We ran DFT-PBEsol on Si2N2O (Cmc21) (+1.2% uniaxial strain along [100]) and found that its hole conductivity effective mass (directional harmonic mean) is 1.877 mₑ.
We ran DFT-PBEsol on Ga3AlN4 (Pmm2, No. 25) (remark: doubtful) and found that its hole conductivity effective mass (directional harmonic mean) is 0.461 mₑ.
When GeF2 (germanium(II) fluoride) (P2_12_12_1, No. 19) (+1.5% [001] uniaxial strain) is calculated with rev-vdW-DF2, the hole conductivity effective mass (directional harmonic mean) is 2.401 mₑ, the strain energy E_s is 0.050 meV atom⁻¹ and the uniaxial stress (+ tensile, − compressive) is 0.423 GPa.
When RbLiIBr (R3m, No. 160) is calculated with RPBE, the hole conductivity effective mass (directional harmonic mean) is 1.330 mₑ.
When TiRuO3 (R3c, No. 161) is calculated with PBE+D2, the hole conductivity effective mass (directional harmonic mean) is 0.969 mₑ.
When SrCaMoWO8 (I-4) (+2% biaxial strain in the (001) plane) is calculated with DFT-PBE (remark: doubtful), the hole conductivity effective mass (directional harmonic mean) is 2.721 mₑ.
We ran DFT (LDA) on tetragonal zirconium oxide sulfide and found that its hole conductivity effective mass (directional harmonic mean) is 0.441 mₑ.
We ran DFT-PBE on CaPbSn2O6 (Amm2) (remark: doubtful) and found that its hole conductivity effective mass (directional harmonic mean) is 1.716 mₑ.
We ran LAK on BiPSe4 (Cmcm) and found that its hole conductivity effective mass (directional harmonic mean) is 0.977 mₑ.
When Zr2Sn2S7Se (P3m1, No. 156) (under an applied pressure of 1 GPa) is calculated with PBE+D3(BJ), the hole conductivity effective mass (directional harmonic mean) is 0.303 mₑ.
When InGaAl2O6 (R3, No. 146) ((10-10) biaxial strain, ε = -2%) is calculated with DFT-PBE (remark: doubtful), the hole conductivity effective mass (directional harmonic mean) is 1.797 mₑ.
We ran DFT-PBE on La2HgSnO6 (R-3, No. 148) (remark: doubtful) and found that its hole conductivity effective mass (directional harmonic mean) is 1.614 mₑ.
We ran DFT (LDA) on HfTiO4 (hafnium titanate) (Pmn2_1, No. 31) (shear strain of +1.12% between the [001] and [010] directions) (remark: doubtful) and found that its hole conductivity effective mass (directional harmonic mean) is 3.930 mₑ.
When YCd2InO5 (P63/mmc) is calculated with mBJ, the hole conductivity effective mass (directional harmonic mean) is 1.889 mₑ.
When ScAl2N3 (Cmc2_1, No. 36) is calculated with DFT-PBEsol (remark: doubtful), the hole conductivity effective mass (directional harmonic mean) is 1.697 mₑ.
We ran GLLB-SC on α-NaS (P-62m) (+2% biaxial strain in the (0001) plane, other dimensions held) and found that its hole conductivity effective mass (directional harmonic mean) is 1.259 mₑ.
We ran DFT-PBEsol on matlockite-type BaFBr and found that its hole conductivity effective mass (directional harmonic mean) is 1.058 mₑ.
We ran r2SCAN+rVV10 on MgGeO2 (P4mm) (at 1 GPa) (remark: doubtful) and found that its hole conductivity effective mass (directional harmonic mean) is 1.061 mₑ.
When beta-Si3N4 (P63/m) (+1.5% uniaxial strain along [0001]) is calculated with mBJ, the hole conductivity effective mass (directional harmonic mean) is 1.169 mₑ.
When HfO2 (hafnium dioxide) (P4_2/nmc, No. 137) is calculated with PBE+U (remark: doubtful), the hole conductivity effective mass (directional harmonic mean) is 1.232 mₑ.
When MgZn6O7 (C2/m, No. 12) (uniaxial [010] strain of +2.4%, laterally clamped) is calculated with DFT-PBEsol (remark: doubtful), the hole conductivity effective mass (directional harmonic mean) is 1.039 mₑ.
We ran DFT (LDA) on LiCuZrS3 (Cmcm, No. 63) (remark: doubtful) and found that its hole conductivity effective mass (directional harmonic mean) is 0.475 mₑ.
When MgZnTe2 (P3m1, No. 156) is calculated with DFT (LDA), the hole conductivity effective mass (directional harmonic mean) is 0.274 mₑ.
We ran WC on ScInN2 (P-3m1, No. 164) and found that its hole conductivity effective mass (directional harmonic mean) is 0.406 mₑ.
We ran r2SCAN+rVV10 on WMo3Se12 (Pm, No. 6) and found that its hole conductivity effective mass (directional harmonic mean) is 0.491 mₑ.
We ran DFT-PBE on SnGeSiS6 (Cc, No. 9) ((001) biaxial strain, ε = -2%) (remark: doubtful) and found that its hole conductivity effective mass (directional harmonic mean) is 1.179 mₑ.
We ran r2SCAN+D3(BJ) on ScOBiS2 (P4/nmm, No. 129) and found that its hole conductivity effective mass (directional harmonic mean) is 0.168 mₑ.
When WMoO6 (P2_1, No. 4) (+0.75% [100] uniaxial strain) is calculated with DFT-r2SCAN (remark: doubtful: the cells may differ in a second way, such as a distortion that only some of them made, so their differences needn't come from the stated change), the hole conductivity effective mass (directional harmonic mean) is 1.653 mₑ and the strain energy E_s is -0.432 meV atom⁻¹.
We ran DFT-PBE on GeSi4 (R3m, No. 160) and found that its hole conductivity effective mass (directional harmonic mean) is 0.193 mₑ.
We ran DFT-PBEsol on Ge3Hf3N8 (Pm, No. 6) (remark: doubtful) and found that its hole conductivity effective mass (directional harmonic mean) is 1.357 mₑ.
We ran DFT (LDA) on 2H-tungsten(IV) selenide and found that its hole conductivity effective mass (directional harmonic mean) is 0.897 mₑ. Experiment gives WSe2 (1H monolayer, P63/mmc) a hole mass of 0.42 m_e (monolayer, doped, scanning SET compressibility).
When Cd3Be3S5Se (P3m1, No. 156) is calculated with DFT-r2SCAN, the hole conductivity effective mass (directional harmonic mean) is 0.641 mₑ.